Task: estimate the DFT-PBEsol result for gamma-Ge3N4.
Answer: V/N 10.0 Å^3/atom

Q: What does DFT-r2SCAN give for rock salt NbN (remark: doubtful)?
A: The N(E) within ~0.2 eV of E_F is 0.432 states/eV per atom.

Q: What does PBE+D3(BJ) give for ordered W0.5Mo0.5Se2 in No. 51 (remark: doubtful)?
A: The ε(0) is 14.0.

Task: estimate the DFT-PBEsol result for Ru.
Answer: V/N 13.5 Å^3/atom
Measurements on it find a volume of 13.55 Å³/atom (diffraction).

Task: estimate the MACE-MPA-0 (machine-learned potential) result for ZnSiO3 in No. 155 (under uniaxial strain of -2% in the [0001] direction).
Answer: ΔE vs. the undeformed cell 4.231 meV per atom and stress along the uniaxial loading direction (positive for tension) -7.391 GPa

Q: What does GFN1-xTB (tight binding) give for ordered Si0.5Ge0.3Sn0.2 in No. 160 ((0001) biaxial strain, ε = -0.75%)?
A: The ΔE vs. the undeformed cell is 1.364 meV per atom and the mean in-plane normal stress in the tension-positive convention is -1.054 GPa.

Task: estimate the RPBE result for WPt3 in No. 139 (remark: without LO-TO splitting).
Answer: highest-frequency Γ mode without LO–TO splitting 170 cm-1

Q: What does DFT-r2SCAN give for a two-dimensional crystal of ordered NbSe0.5Te1.5?
A: The N(E) within ~0.2 eV of E_F is 0.758 states/eV per atom.

Task: estimate the DFT-PBEsol result for NbIr3 in Pm-3m.
Answer: elastic-constant Debye temperature T_D 461.1 K

Task: estimate the DFT-PBEsol result for tetragonal TlInTe2 in No. 140.
Answer: calculated bandgap energy 0.16 eV
In experiments on TlInTe2 (I4/mcm), the band gap is 0.86 eV (indirect).

Q: What does DFT (LDA) give for Cs2LiLuCl6 in R-3m (-1.2% uniaxial strain along [11-20])?
A: The V/N is 25.7 Å^3/atom.

Task: estimate the PET-OMAD-S (machine-learned potential) result for ordered Hg0.5Cd0.5S0.5Te0.5 in No. 156 (under uniaxial strain of +0.75% in the [11-20] direction).
Answer: ΔE vs. the undeformed cell 0.166 meV per atom and stress along the uniaxial loading direction (positive for tension) 0.263 GPa

Q: What does vdW-DF-cx give for Mn4Bi3As in No. 187?
A: The magnetization M is 1.71 μ_B/atom.

Q: What does DFT-PBE give for a two-dimensional crystal of AlN (+1.6% uniaxial strain along the shortest lattice vector)?
A: The ΔE vs. the undeformed cell is 3.747 meV per atom and the uniaxial membrane stress (negative in compression) is 1.766 N/m.

Task: estimate the MACE-MPA-0 (machine-learned potential) result for Y3Ti2AlO9 in No. 164.
Answer: formation energy -3.18 eV per atom

Q: What does DFT-PBEsol give for CoAuSi2As2 in R3m (on the lattice of CoZnSi2As2)?
A: The mean nearest-neighbor separation is 2.402 Å and the average nearest-neighbor distance at the 8-coordinate Au site is 2.657 Å.

Task: estimate the HSE06@PBE result for ordered W0.5Mo0.5O3 in No. 74 (+3% equibiaxial strain in (001), other strain components zero).
Answer: calculated bandgap energy 1.72 eV

Task: estimate the PBE+D3(BJ) result for SnPtS4 in No. 12 (under 3 GPa).
Answer: V/N 18.8 Å^3/atom

Task: estimate the GW (G0W0@PBEsol) result for Al3PAsSb in No. 44.
Answer: calculated bandgap energy 1.65 eV

Q: What does DFT-PBEsol give for B11 TiCu (under 3 GPa)?
A: The lattice parameter along the a axis is 3.056 Å, the lattice constant c is 5.806 Å, the density is 6.823 g/cc, the mean nearest-neighbor separation is 2.549 Å, the d_min(Ti–first shell) is 2.589 Å and the longest Ti–X distance (X = first-shell neighbor) is 3.105 Å.
In the lab, TiCu (θ-TiCu, P4/nmm) at ambient pressure shows a = 3.118, c = 5.921 Å. In the lab, TiCu (amorphous) at ambient pressure shows a density of 6.25 g/cm³.

Task: estimate the DFT (LDA) result for hexagonal MoSi2.
Answer: V/N 13.0 Å^3/atom
In the lab, MoSi2 (I4/mmm) shows a volume of 13.42 Å³/atom (diffraction).

Q: What does DFT-PBE give for NiAs-type BaO in No. 194?
A: The calculated bandgap energy is 2.54 eV.
As measured, BaO (Fm-3m) has a band gap of 3.95 eV.

Q: What does DFT-PBE give for ordered In0.5Al0.5P0.5As0.5 in No. 156 (-2.4% equibiaxial strain in (0001), other strain components zero)?
A: The ΔE vs. the undeformed cell is 14.41 meV per atom and the mean in-plane normal stress in the tension-positive convention is -4.050 GPa.

Task: estimate the DFT-r2SCAN result for LiLaBi2 in No. 129 (under uniaxial strain of -1.5% in the [110] direction) (remark: doubtful).
Answer: N(E) within ~0.2 eV of E_F 0.157 states/eV per atom and ΔE vs. the undeformed cell 2.069 meV per atom